- SnCrTe3, two-dimensional crystal: hybrid DFT (HSE06) computed band-gap energy 0.86 eV
- NbW3Se2S6 (space group Pm): rev-vdW-DF2 average volume per atom 19.1 A^3/atom
- SnSi3C4 (space group P-43m), neutral missing C atom (VC), 32-atom cell, from the pure elements: MACE-MPA-0 (machine-learned potential) formation enthalpy 1.57 eV
- tetragonal bismuth chloride oxide (space group P4/nmm): PBE+D3(BJ) unit-cell edge length a 3.906 Å, lattice parameter c 7.323 Å, density 7.742 g cm⁻³, mean nearest-neighbour distance 2.574 Å, average interlayer spacing 7.323 Å; vs observed: a = 3.883, c = 7.347 Å (tetragonal), density 7.72 g/cm³ (288 K)
- Ga5P2As3 (010) surface (space group Cm), 3.9 Å film: HSE06@PBE electron affinity 3.42 eV
- InGa3N4 (space group P3m1), Sn atom occupying a Ga lattice site (SnGa) (site 3 of 3), 1 in 12: DFT (PBEsol) unit-cell edge length a 3.285 Å, lattice parameter c 10.83 Å, ⟨d⟩ from the doped site to its 4 NNs 2.077 Å, per-atom volume change ΔV/V0 2.411 %
- CsRbFCl (space group P4mm): DFT (PBE) E_f -2.27 eV per atom
- GeSi5 (space group Cmc21), neutral antisite Si on the Ge sublattice (SiGe), 36-atom cell, Ge-rich: DFT (PBE) formation enthalpy -0.19 eV
- Zn7InS8 (space group P3m1), middle pair: DFT (PBEsol) unit-cell edge length a 7.677 Å, lattice parameter c 12.73 Å, d_min(In–In) 5.432 Å
- TiSnTaS6 (space group R3), two-dimensional crystal, 1 layer: DFT-LDA average DOS within approximately ±0.2 eV of the Fermi level 0.203 states/eV per atom
- Al2CS (space group R3m), neutral missing Al atom (VAl) (3-fold site), 28-atom cell, from the pure elements: DFT-LDA (remark: doubtful: it includes the strain energy of another functional's geometry) formation enthalpy 6.35 eV
- LiAg7 (space group Fm-3m): PW91 average DOS within approximately ±0.4 eV of the Fermi level 0.300 states/eV per atom
- TiWMoC2 (space group R3m), neutral missing C atom (VC) (next to 3 Mo and 3 W), 35-atom cell, from the pure elements: SCAN (remark: doubtful: it includes the strain energy of another functional's geometry) formation enthalpy -0.95 eV
- WC-type niobium mononitride (space group P-6m2), P atom occupying a N lattice site (PN), 1 in 18: DFT (PBEsol) ΔE_sub 2.85 eV
- NiGaS2Br2 (space group Pmm2), two-dimensional crystal, 1 layer: DFT-LDA (remark: doubtful) net spin moment 0.01 Bohr magnetons per atom
- HgZnSe2 (11-20) surface (space group P3m1), 8.5 Å film: PBE+D3(BJ) electron affinity 4.47 eV
- LiNbO3-type lithium tantalate (11-20) surface, 10.4 Å film: r2SCAN+D3(BJ)-ATM electron affinity 3.23 eV
- SrZnNF (space group P4/nmm): AM05 E_f -1.73 eV per atom
- L12 Pd3Fe (111) surface, 6.7 Å film: DFT (PBE) net spin moment 1.04 Bohr magnetons per atom
- CrAu4 (space group I4/m): DFT (PBE) net spin moment 0.77 Bohr magnetons per atom
- GaAl2N3 (space group Cm): LAK computed band-gap energy 4.39 eV; vs observed: GaAl2N3 (alloy, P63mc): band gap 4.87 eV (film, optical transmittance and reflectance)
- Au5CuSn6 (10-10) surface (space group P-3m1), 3.7 Å film: PBE+D3(BJ) vacuum work function 4.38 eV
- SrAg5 (space group P6/mmm): revPBE average DOS within approximately ±0.4 eV of the Fermi level 0.396 states/eV per atom
- RbSn2AsBr2 (space group P-6m2), Se substituting for Br, 1 in 8: r2SCAN+rVV10 (remark: doubtful: the moment doesn't fit the electron count, so bands are partly filled on this k-mesh) net spin magnetisation per cell 0.564 Bohr magnetons, largest single-site spin moment (m_max) 0.055 Bohr magnetons
- HfTiN2BrCl (space group Pm): PBE+D3(BJ) mean interatomic distance between chlorine and its 2 nearest neighbouring atoms 2.537 Å, mean interatomic distance between bromine and its 2 nearest neighbouring atoms 2.658 Å
- boron nitride (space group P-6m2), two-dimensional crystal, 1 layer: DFT-LDA cleavage energy Ecl 0.16 J m⁻²
- 6H-LiBa3Ru2O9, neutral missing O atom (VO) (6-fold site), 30-atom cell: DFT (PBE) (remark: not the ground state) mean radial displacement of the defect's first coordination shell (positive outward) 0.037 Å, greatest distance moved by any host atom 0.307 Å
- CaMgF4 (010) surface (space group Cmmm), 7.1 Å film: DFT (PBEsol) ionisation energy 8.55 eV
- Pb2SeS (110) surface (space group P4/mmm), 12.2 Å film: DFT-LDA electron affinity 3.73 eV
- carbon (space group Fmmm), neutral H at an interstitial site (H_i), 24-atom cell: DFT-LDA (remark: doubtful) net spin magnetisation per cell 0.293 Bohr magnetons, largest single-site spin moment (m_max) 0.017 Bohr magnetons
- LuThAl6 (space group P-6m2): DFT (r2SCAN) (remark: doubtful) mixing energy relative to ThAl3 and LuAl3 in the P63/mmc structure 19.56 meV per atom
- Li4SrN2 (space group I41/amd): SCAN (remark: doubtful: it includes the strain energy of another functional's geometry) E_f -0.58 eV per atom